First-principles data

Task: estimate the LDA+SOC result for MgZnSeTe in P3m1.
Answer: theoretical minimum vertical band gap 1.165 eV

Task: estimate the r2SCAN result for indium copper oxide (InCuO) in P4₂22, #93.
Answer: V/N 17.7 A^3/atom

Task: estimate the MACE-MPA-0 (machine-learned potential) result for wurtzite InP in P63mc.
Answer: c44 26.49 GPa, Poisson's ratio ν_H in the Hill approximation 0.310, theoretical Vickers hardness (H_v, empirical model) 4.264 GPa, longitudinal sound velocity v_l (polycrystalline) 4.758 km/s, transverse elastic wave velocity in the polycrystal 2.495 km/s and elastic-constant Debye temperature T_D 278.0 K
In experiments on InP (F-43m), the Poisson's ratio is 0.36. In experiments on InP (cubic, F-43m), the Knoop hardness is 430 kgf/mm², or 4.22 GPa and the Debye temperature is 420 K (300 K). In experiments on InP (zincblende, F-43m), the longitudinal speed of sound is 5.13 km/s (300 K) and the transverse speed of sound is 3.1 km/s (300 K).

Task: estimate the PBEsol result for B1 niobium carbide (remark: without LO-TO splitting).
Answer: highest optical phonon frequency at Γ 543 1/cm
Experimentally, it has a zone-centre TO phonon of 17 THz (zone-centre optical mode, TO and LO not distinguished).

Q: What does PBEsol give for GeSiO₄ in I4₁md, #109 (under uniaxial strain of +1% in the [110] direction, other dimensions fixed)?
A: The CBM effective mass is 0.33 mₑ.

Task: estimate the PBE result for Ni₈GeSi₇ in Pm, #6 (+3.6% strain applied along the [001] axis).
Answer: V/N 12.5 A^3/atom

Q: What does LDA give for hafnium vanadium molybdenum nitride (HfV₂MoN₄) in P2/m, #10 ((001) biaxial strain, ε_∥ = -2.4%, ε_⊥ = 0)?
A: The density of states N(E) averaged over approximately E_F ± 0.2 eV is 0.347 states/eV per atom.

Q: What does HSE06@PBE give for M'-YTaO4 in P2/c (+1% biaxial strain in the (100) plane)?
A: The theoretical minimum vertical band gap is 6.364 eV.
Measurements on unstrained YTaO4 (C2/c) find an optical gap of 5.0 eV (single crystal, absorption edge from Tauc plots of polarized transmittance).

Q: What does PBE give for Sr2ScNbO6 in P4/mmm?
A: The theoretical E_gap is 0.81 eV.

Q: What does PET-OMat-S (machine-learned potential) give for Al₈P₇Sb in Cm, #8?
A: The enthalpy of formation is -0.54 eV/atom.

Task: estimate the HSE06+D3(BJ) result for Hg₂Cd₄SSe₅ in P3m1, #156 (ε_biax = +0.8% in the (112̄0) plane).
Answer: theoretical E_gap 0.61 eV

Task: estimate the PBE result for NbP (niobium phosphide) in Fm3̄m, #225.
Answer: B_0 172 GPa
In experiments on NbP (I41md), the bulk modulus is 207 GPa (synchrotron XRD in a diamond anvil cell).

Task: estimate the r2SCAN result for the Mo-Ni-Al compound MoNiAl₂ in Fm3̄m, #225.
Answer: density of states N(E) averaged over approximately E_F ± 0.2 eV 0.768 states/eV per atom and average electron speed at the Fermi level 4.345 10⁵ m/s

Task: estimate the GW (G0W0 from PBE) result for indium aluminum oxide (InAlO₃) in R32, #155.
Answer: theoretical minimum vertical band gap 4.261 eV

Task: estimate the PBE result for the Ag-In compound AgIn in P4/mmm, #123 (ε_biax = +0.5% in the (100) plane).
Answer: V/N 21.3 A^3/atom

Task: estimate the PBE result for Sn₆C₅Ge in P3m1, #156.
Answer: theoretical E_gap 0.00 eV